crystal; space group; experimental value; theory; remark; result
Fe₁₃Si₂; P-1; -; r²SCAN; -; "shear modulus 75 GPa; Young's modulus 195 GPa"
MnNaIO₆; P312; -; r2SCAN+U; -; bulk modulus 68 GPa
PrAsTe; Pnma; -; HSE; 4f levels left out; calculated band gap 0.46 eV
Ba3Si2As4; C2/c; volume = 30.00 Å³/atom (diffraction); r²SCAN; -; volume 30.7 Å³ per atom